Computed values

* triclinic Sn2SSe3 (space group P-1): HSE06 hybrid DFT calculated minimum direct energy gap 1.226 eV
* trigonal NaSrScF6 (space group P312): HSE06 hybrid DFT (remark: doubtful: two programs disagree under PBEsol) calculated minimum direct energy gap 9.331 eV
* BN (space group F-43m), -0.5% uniaxial strain along [111]: TASK calculated minimum direct energy gap 10.29 eV; vs observed: BN (hexagonal (layered), P63/mmc): smallest direct gap 6.42 eV (film, 300 K, photocurrent excitation spectroscopy)
* Th3P4-type Ti3N4 (space group I-43d): HSE06 hybrid DFT calculated minimum direct energy gap 1.063 eV
* rhombohedral Cu2SnCl6 (space group R3): rVV10 calculated minimum direct energy gap 0.355 eV
* Cu2ZnGeSeSTe2 (space group Cm): HISS (remark: doubtful) calculated minimum direct energy gap 0.911 eV
* rhombohedral HIrS2 (space group R3m): HSE06 hybrid DFT calculated minimum direct energy gap 2.685 eV
* rhombohedral Cs3SbTe3 (space group R3m): B3PW91 calculated minimum direct energy gap 2.334 eV
* InGaAl2P4 (space group P-42m): GW (G0W0@r²SCAN) calculated minimum direct energy gap 2.250 eV
* trigonal In5AlSb6 (space group P3m1): HSE06 hybrid DFT calculated minimum direct energy gap 0.561 eV
* rhombohedral ZnAlAsSe (space group R3m), ε_biax = -0.5% in the (0001) plane: B3LYP calculated minimum direct energy gap 2.811 eV
* monoclinic KLiCdO2 (space group C2/m): HISS calculated minimum direct energy gap 3.351 eV
* tetragonal ZnSnP2 (space group P-4m2), ε_biax = +2% in the (001) plane: HSEsol calculated minimum direct energy gap 1.109 eV; vs observed: unstrained ZnSnP2 (I-42d): band gap 1.67 eV (295 K, band-to-band photoluminescence)
* rhombohedral TlVF6 (space group R-3m), fixed TlTaF6 cell: MGGAC calculated minimum direct energy gap 3.030 eV
* cristobalite-type BAsO4 (space group I-4), +2.4% biaxial strain in the (110) plane: DFT-LDA calculated minimum direct energy gap 4.755 eV
* orthorhombic KRb3Pd2H4 (space group Amm2), -2.4% [010] uniaxial strain, lateral dimensions fixed: r2SCAN meta-GGA calculated minimum direct energy gap 1.410 eV
* BeTe (space group F-43m), -0.75% uniaxial strain along [001]: HSE06 hybrid DFT calculated minimum direct energy gap 4.448 eV; vs observed: unstrained BeTe (F-43m): smallest direct gap 4.2 eV
* tetragonal Li2ZnSiS4 (space group I-42m): RS-DDH calculated minimum direct energy gap 4.628 eV
* half-Heusler HfRhAs (space group F-43m): DD-r²SCANH calculated minimum direct energy gap 0.983 eV
* rhombohedral BaCN2 (space group R-3m): HSE06 hybrid DFT calculated minimum direct energy gap 5.112 eV
* monoclinic In3GaAlN5 (space group Cm): HSE06 hybrid DFT calculated minimum direct energy gap 1.508 eV
* rhombohedral Al4PAs3 (space group R3m), at 4 gigapascals: HSE06 hybrid DFT calculated minimum direct energy gap 2.954 eV
* CaAgPO4 (space group I-4): B1WC calculated minimum direct energy gap 4.425 eV
* K2NiF4-type Ca2SiO4 (space group I4/mmm): GGA-PBEsol calculated minimum direct energy gap 5.077 eV
* monoclinic Pb3ZnSTe2Se (space group Pm), uniaxially strained by +1.2% along [001]: GLLB-SC calculated minimum direct energy gap 1.614 eV
* orthorhombic KCuSe (space group Cmcm): HSE12s calculated minimum direct energy gap 3.187 eV
* rhombohedral ZnIn2GeO6 (space group R-3): DD-RSH-CAM calculated minimum direct energy gap 4.396 eV
* trigonal Cd3HgZn2Te6 (space group P3m1): GW (G0W0@r²SCAN) calculated minimum direct energy gap 1.100 eV
* rhombohedral BSe (space group R-3m), ε_biax = +1.6% in the (0001) plane: DD-r²SCANH calculated minimum direct energy gap 3.859 eV
* rhombohedral Ba2STe (space group R-3m): M06-SX calculated minimum direct energy gap 2.651 eV
* monoclinic Bi4SOSe2Cl4 (space group Cm), uniaxially strained by +3% along [001]: DFT-LDA calculated minimum direct energy gap 1.619 eV
* tetragonal YSc2InN4 (space group P4/mmm), ε_biax = -1% in the (001) plane: SOGGA calculated minimum direct energy gap 0.505 eV